First-principles data

Formula  Space group  Case  Method  Remark  Result  expt.
Pd3Cu2  R-3m, no. 166  -  PBEsol  -  incompressibility 190 GPa  -
CsAgO  I4/mmm, no. 139  -  HSE06  -  elastic modulus C33 39.26 GPa; elastic modulus C44 5.85 GPa; Poisson's ratio ν_H in the Hill approximation 0.334; polycrystalline longitudinal sound velocity 2.597 km/s; v_t (polycrystal) 1.296 km/s; Debye temperature Θ_D from the average sound velocity 143.0 K  -
Cs4Ag2AsP  Amm2  -  CAM-B3LYP  -  computed bandgap 4.13 eV  -
C4H10N2S4  P2_1/c, no. 14  -  r2SCAN+D3(BJ)  -  distance from carbon to the closest atom in its first coordination shell 1.086 angstrom; longest center-to-vertex distance in the C coordination polyhedron 1.458 angstrom  -
Hf2MoGe2  P4/mbm  -  PBEsol  -  elastic modulus C33 262.0 GPa; elastic modulus C44 129.0 GPa; Poisson's ratio ν_H in the Hill approximation 0.266; polycrystalline longitudinal sound velocity 5.086 km/s; v_t (polycrystal) 2.870 km/s; Debye temperature Θ_D from the average sound velocity 369.4 K  -
Bi5SbS4Te5  P3m1, no. 156  biaxial ε_∥ = +2%, (0001) plane  r2SCAN+D3(BJ)  -  strain energy per atom 6.003 meV per atom; half-trace of the in-plane stress tensor (compression negative) 1.567 GPa  -
AmOCl  P4/nmm, no. 129  ε_[110] = +2.25%, uniaxial  AM05+U  -  net magnetic moment μ 2.00 μB per atom  -
Ni2AuZn  I4/mmm  -1.5% biaxial strain in the (001) plane  r2SCAN-L  -  computed bandgap 0.00 eV  -
C12H8AuN5O3  C2, no. 5  (001) in-plane biaxial strain of +1.5%, no out-of-plane cell relaxation  r2SCAN+D3(BJ)  -  average nearest-neighbor distance 1.188 angstrom; distance from carbon to the closest atom in its first coordination shell 1.081 angstrom; longest center-to-vertex distance in the C coordination polyhedron 1.422 angstrom  -
Hf4TiBN4  I4/m, no. 87  -  PBEsol  -  density of states within about 0.2 eV of the Fermi energy 0.285 states/eV per atom  -
Cu2CoS3  Pmmn, no. 59  ε_[001] = -0.5%, uniaxial  LDA  -  density of states within about 0.4 eV of the Fermi energy 0.691 states/eV per atom  -
Au2Pb5  R-3m, no. 166  -  HSE06  -  atomic volume 29.2 Å3/atom  -
ThZrTiO6  Cm, no. 8  ε_[100] = +1.6%, uniaxial  HSE06  -  computed bandgap 4.99 eV  -
ZnGa2SnO6  R3, no. 146  -  HSE06  -  computed minimum direct band gap 3.803 eV; median optical excitation energy 11.50 eV  -
MnBiO3  Pm-3m  -  r2SCAN+rVV10  -  density of states within about 0.2 eV of the Fermi energy 0.172 states/eV per atom; spin polarization near E_F 33.37 %; largest local magnetic moment (spin contribution) 3.385 Bohr magnetons  MnBiO3 (monoclinic perovskite, C2): ordered moment = 3.2 μB (for Mn, 20 K, neutron powder diffraction)
IrCo2RuSi4  Pmmm, no. 47  -  r2SCAN  -  ρ 9.241 g/cm³; average nearest-neighbor distance 2.488 angstrom; lattice parameter a 3.252 angstrom; b 3.800 angstrom; c-axis length 7.612 angstrom; average distance from the Ru site to its 14 nearest neighbors 2.662 angstrom  -
Ca3V2O8  C2  -  r2SCAN  -  electron effective mass 2.52 mₑ  -
Ni3Ga  I4/mmm, no. 139  ε_[110] = -0.75%, uniaxial  HISS  -  density of states within about 0.2 eV of the Fermi energy 0.395 states/eV per atom; Fermi velocity averaged over the Fermi surface 5.538 10⁵ m/s; strain energy per atom 0.259 meV per atom; longitudinal stress in uniaxial tension (+) or compression (−) -1.038 GPa  -
WInO4  P-3m1, no. 164  -  PET-OMat-S (machine-learned potential)  -  elastic modulus C44 8.52 GPa; Poisson's ratio ν_H in the Hill approximation 0.303; polycrystalline longitudinal sound velocity 3.047 km/s; v_t (polycrystal) 1.619 km/s; Debye temperature Θ_D from the average sound velocity 200.5 K  -
Tl4MoS4  P-43m, no. 215  -  MACE-MPA-0 (machine-learned potential)  without LO-TO splitting  maximum zone-center phonon frequency (no LO-TO splitting) 339 cm-1  -
Os4Rh5  I4/mmm, no. 139  -  PET-OMat-S (machine-learned potential)  -  elastic modulus C44 218.5 GPa; Poisson's ratio ν_H in the Hill approximation 0.253; polycrystalline longitudinal sound velocity 5.599 km/s; v_t (polycrystal) 3.218 km/s; Debye temperature Θ_D from the average sound velocity 439.4 K  -
ordered Cd0.6Zn0.4Se  Imm2, no. 44  -  HSE06  -  computed bandgap 1.78 eV  Cd0.6Zn0.4Se (alloy, hexagonal wurtzite, P63mc): band gap = 2.2 eV (film, 300 K, optical transmission)
PdNi3  I4/mmm  -  r2SCAN+rVV10  -  density of states within about 0.2 eV of the Fermi energy 1.257 states/eV per atom; spin polarization near E_F -81.84 %; largest local magnetic moment (spin contribution) 0.870 Bohr magnetons  -
Mg2GeSe4  Fd-3m, no. 227  -  r2SCAN  -  E_f -0.87 eV atom⁻¹  -